Simulation summary

At the revPBE+D3(BJ) level, AgIn (space group P4/mmm, tetragonal) ((001) in-plane biaxial strain of +3.6%) shows a theoretical band gap Eg of 0.00 eV. At the GGA-PBE level, PtPdSi₂ (space group P2₁/m, monoclinic) shows a density of states within about 0.4 eV of the Fermi energy of 0.267 states/eV per atom. According to MEAM (force field), Co₂Al₅ (space group P6₃/mmc, hexagonal) ((0001) in-plane biaxial strain of +0.8%) has a cell volume per atom of 14.3 Å3/atom. Experimentally, unstrained Co2Al5 (P63/mmc) has a volume of 13.67 Å³/atom (diffraction). At the GGA-PBEsol level, zinc-blende gallium phosphide (at 3 gigapascals) shows a length of lattice vector a of 5.377 Å, a density of 4.303 g/cc, a mean NN distance of 2.328 Å and a ⟨d⟩ from the P site to its 4 NNs of 2.328 Å. In the lab, GaP (F-43m) at ambient pressure shows a = 5.44 Å (300 K). In the lab, GaP (zinc-blende, F-43m) at ambient pressure shows a density of 4.129 g/cm³ (X-ray density from lattice constant).